First-principles data

| formula | symmetry | case | theory | remark | calculated electronic band gap [eV] | measured |
|---|---|---|---|---|---|---|
| Mg₄Pd₃Au | #166 | (112̄0) face, film 4.5 angstroms in thickness | HSE06 hybrid DFT | - | 0.00 | - |
| CuGeO₃ | #14 | (010) face, film 6.8 angstroms in thickness | r²SCAN+D3(BJ) | - | 1.10 | bulk CuGeO3 (Pmma): optical gap = 3.5 eV (roughly, at an unstated temperature, from the absorption edge) |
| Cs₂O₈IBr | #119 | - | HSE06 hybrid DFT | doubtful: two programs disagree under PBEsol | 4.83 | - |
| Mg6MnGa2 | P-62m | (10-10) surface, 6.9 Å film | MS1 | not the ground state | 0.00 | - |
| TiRhCoZn | #216 | (110) face, film 6.2 angstroms in thickness | HISS | - | 0.00 | - |
| LaY₂Sc₂ | #127 | - | HSE06 hybrid DFT | - | 0.00 | - |
| VRu₃Si₂ | #123 | (110) face, film 8.2 angstroms in thickness | HSE06 hybrid DFT | - | 0.00 | - |
| Hf2S3 | R-3 | - | HSE06 hybrid DFT | - | 0.00 | - |